DFT results

With PBE+D3(BJ), we obtain for a two-dimensional crystal of Zn2AsBr (R3m) (3L) (remark: doubtful) a work function of 3.93 eV.
Calculations on the v_Ru^{0} defect (site 2 of 2) in Ru4Ge3C (R3) (supercell size: 32 atoms) with LDA yield a computed gap between filled and empty levels of 0.000 eV.
Calculations on the v_Cr^{0} defect (8-fold site) in dichromium tritelluride (R-3) (supercell size: 30 atoms) with LDA yield a density of states within about 0.4 eV of the Fermi level of 0.569 states/eV per atom, a spin polarisation near the Fermi level of 3.98 % and a largest spin moment on one atom of 2.523 μB.
Calculations on the Zn_Ga defect in GaCd2CuSe4 (I-42m) (sublattice concentration 1/4) with MACE-MPA-0 (machine-learned potential) yield a substitution energy of -0.02 eV.
With PBE, we obtain for a (111) film of La2MnGa6 (about 10 Å thick (on the ordered crystal's own axes), with Cd for the outermost Ga) a magnetic moment of 0.31 μB per atom.
With LDA, we obtain for the (11-20) surface of MgZnSSe (P3m1) (16.1 Å film) (remark: doubtful: it includes the strain energy of another functional's geometry) a surface energy of 0.43 J/m².
Calculations on GeSi2N4 (Pm) with LDA yield a lattice constant a of 7.718 Å, a lattice constant b of 2.952 Å and a lattice constant c of 7.725 Å.
Calculations on InGa2P2As (Imm2) with PBEsol yield a shear modulus (Hill average) of 41.45 GPa and a Young's modulus (Hill average) of 104.6 GPa.
Calculations on the v_N^{0} defect (next to 5 Hf and 1 Zr) in ZrHf3N4 (P4/mmm) (supercell size: 32 atoms) with PBEsol yield a density of states within about 0.4 eV of the Fermi level of 0.313 states/eV per atom.
As measured, bulk Ga0.5In0.5Sb (alloy, F-43m) has a band gap of 0.43 eV. Calculations on the (11-20) surface plane of CuPt-ordered GaInSb2 (R3m) (film 9.1 angstroms in thickness) with LDA yield a computed smallest direct gap of 0.733 eV.
Calculations on the Te_Mo^{0} defect (site 2 of 2) in MoWTe4 (Pm) (24-atom cell, μi = μi(pure element)) with PET-OMAD-S (machine-learned potential) (remark: doubtful: it includes the strain energy of another functional's geometry) yield a formation energy of 1.93 eV.
Calculations on Ga4Se3S (P3m1) with PBE+D3(BJ) yield a lattice constant a of 3.736 Å and a lattice constant c of 31.57 Å.
Calculations on Si substituting for Ge in Mn3Ge (Pm-3m) (12.5% Si) with PBEsol yield a density of states within about 0.4 eV of the Fermi level of 1.081 states/eV per atom, a spin polarisation near the Fermi level of 47.34 %, a net spin moment of the cell of 40.4 μB and a largest spin moment on one atom of 1.713 μB.
Calculations on a sheet of 3R-MoSSe (R3m) (4 layers) with MACE-MPA-0+D3(BJ) (machine-learned potential) yield a cleavage energy of 0.58 J/m².
Calculations on the Br_S defect (site 3 of 3) in MoTaS3Te (P3m1) (sublattice concentration 1/12) with r2SCAN+D3(BJ) yield a lattice constant a of 3.338 Å, a lattice constant c of 12.86 Å, a mean distance from the doped site to its 3 nearest neighbours of 2.702 Å and a change in volume per atom of 1.957 %.
In experiments on Ca2N (R-3m), the work function is 3.5 eV (photoemission). Calculations on the (11-20) surface plane of calcium subnitride (R-3m) (film 5.3 angstroms in thickness) with r2SCAN yield a work function of 2.36 eV.
Calculations on a neutral Pt vacancy in L11 PtCu (R-3m) (32-atom cell, Pt-rich) with WC (remark: doubtful: it includes the strain energy of another functional's geometry) yield a formation energy of 2.43 eV.
With LDA, we obtain for the (010) surface plane of ZnHgCdTe3 (Imm2) (film 4.5 angstroms in thickness) a computed smallest direct gap of 1.733 eV.
Calculations on a two-dimensional crystal of brucite MgH2O2 (P-3m1) (5L) with PBE+D3(BJ) yield a hole mass (harmonic mean over directions) of 1.026 m_e.
With r2SCAN, we obtain for the v_Ga^{0} defect in Al3GaAs3Sb (R3m) (supercell size: 32 atoms) a mean outward shift of the defect site's first shell of neighbours of -0.214 Å and a largest shift of a host atom of 0.613 Å.
With HSEsol, we obtain for Li3TlK2I3Br3 (Cm) a computed band gap of 4.12 eV.
Calculations on a sheet of TiMoTe4 (Pmn21) (1 layer) with LDA yield a density of states within about 0.2 eV of the Fermi level of 0.802 states/eV per atom.
Calculations on As substituting for S (site 1 of 2) in 3R-WS2 (R3m) (1 in 24) with r2SCAN+D3(BJ) yield a substitution energy of 2.12 eV.
With rigid-ion Morse (force field), we obtain for SnSiGeO6 (P1) a bulk modulus of 13 GPa.